Simulation summary

fct iron platinum, -0.8% biaxial strain in the (001) plane; r2SCAN; volume 13.8 Å³ per atom; vs experiment: unstrained FePt (P4/mmm): volume = 13.70 Å³/atom (diffraction)
WVN2 in Pmm2, #25; r2SCAN; volume 9.4 Å³ per atom
FePTe3, two-dimensional crystal, +1% uniaxial strain in its plane, at right angles to a shortest lattice vector; LDA; electron affinity 4.89 eV
β-quartz silicon dioxide; PBEsol; calculated smallest direct gap 5.718 eV; vs experiment: SiO2 (P42/mnm): optical gap = 8.75 eV (single crystal, 290 K, optical absorption threshold)
Na2Zn3Te4 in P-43m, #215; LDA; bulk modulus 38 GPa
MgZn2O3 in P3m1, #156; PET-OMAD-S+D3(BJ) (machine-learned potential); volume 11.6 Å³ per atom
NiSb3 in Im-3; revPBE; formation energy -0.14 eV per atom
CoFe2 in Fmmm, -1% biaxial strain in the (001) plane; MEAM (force field); volume 11.4 Å³ per atom
Li4PH in I41/a, #88; r2SCAN+D4 (remark: without LO-TO splitting); highest zone-center phonon 911 cm⁻¹
Mn2SbO6 in P42/mnm, #136; PBE+U; formation energy -1.90 eV per atom
MgZn5Se3Te3 in P3m1, #156, +1.12% shear strain between [11-20] and [0001]; CHGNet 0.3.0 (machine-learned potential); energy relative to the unstrained cell 0.051 meV/atom; shear stress 0.052 GPa
In5AlN6 in Cm, #8; SevenNet-l3i5 (machine-learned potential); volume 15.1 Å³ per atom
t-hafnium dioxide; GW (G₀W₀@PBE); calculated smallest direct gap 6.290 eV; vs experiment: HfO2 (monoclinic, P21/c): smallest direct gap = 5.61 eV (powder, 300 K, diffuse reflectance)
Zr4CdGeC2 in P-6m2, #187; PET-MAD-S 1.6 (machine-learned potential); formation energy -0.81 eV per atom
Pb2BiVO6 in Pmm2, #25; MACE-MPA-0 (machine-learned potential); lowest optical phonon at the zone centre (negative if imaginary) -164.6 cm⁻¹
Ba2TaSnO6 in P4/mmm, #123; PBEsol; lattice constant a 4.103 Å; lattice constant c 16.52 Å; density 8.006 g/cm³; mean distance to the nearest neighbour 2.208 Å